Calculated properties

formula & space group & case & experimental value & theory & remark & result \\
\hline
GeO₂ & #15 & +0.8% biaxial strain in the (001) plane & - & PBE & - & longest distance from Ge to its first shell of neighbours 1.770 Å; strain normal to the (001) plane -0.104 % \\
PdNi₃Sn₄ & #6 & +3% biaxial strain in the (100) plane & - & PBEsol & - & longest distance from Sn to its first shell of neighbours 2.778 Å; strain normal to the (100) plane -4.543 % \\
Ge3Si3N8 & P-6 & - & - & GLLB-SC & doubtful & hole mass (harmonic mean over directions) 7.839 m_e \\
gamma-PtBi₂ & - & -1.5% biaxial strain in the (0001) plane & - & LDA & doubtful & energy relative to the unstrained cell 4.447 meV/atom \\
TaVTe₈ & #89 & +2.4% biaxial strain in the (110) plane & - & PBE & - & density of states within about 0.2 eV of the Fermi level 0.284 states/eV per atom; spin polarisation near the Fermi level -0.98 %; largest spin moment on one atom 0.904 μB; energy relative to the unstrained cell 7.220 meV/atom; mean in-plane stress, positive in tension 1.536 GPa \\
ordered Ge₀.₂Si₀.₈C & #44 & - & - & r²SCAN & doubtful & hole mass (harmonic mean over directions) 0.521 m_e \\
C49 TiSi2 & Cmcm & - & - & PBEsol & - & density of states within about 0.2 eV of the Fermi level 0.263 states/eV per atom \\
ordered Zr₁.₅Ti₁.₅C₂ & #156 & - & - & MACE-MPA-0 (machine-learned potential) & without LO-TO splitting & highest zone-center phonon frequency 584 cm-1 \\
BaPt5 & P6/mmm & -0.75% biaxial strain in the (0001) plane & - & SCAN & - & density of states within about 0.2 eV of the Fermi level 0.512 states/eV per atom \\
rhombohedral BaTiO₃ & #160 & +3% biaxial strain in the (0001) plane & unstrained BaTiO3 (R3m): volume = 12.84 Å³/atom (diffraction) & rigid-ion Morse (force field) & doubtful & volume 13 Å³/atom \\
Mg3ZnS4 & Pm-3m & - & - & SevenNet-0 (machine-learned potential) & - & shear modulus (Hill average) 36.32 GPa; Young's modulus (Hill average) 93.35 GPa; elastic constant C11 106.1 GPa; elastic constant C12 55.51 GPa; elastic constant C44 46.30 GPa; Poisson's ratio (Hill average) 0.285 \\
TmMn2B2C & I4/mmm & - & - & SevenNet-l3i5 (machine-learned potential) & doubtful: it relaxed to a cell whose proportions differ from the given one's by over 8% & shear modulus (Hill average) 45.35 GPa; Young's modulus (Hill average) 125.1 GPa; elastic constant C11 209.5 GPa; elastic constant C12 168.7 GPa; elastic constant C13 103.2 GPa; elastic constant C33 416.4 GPa \\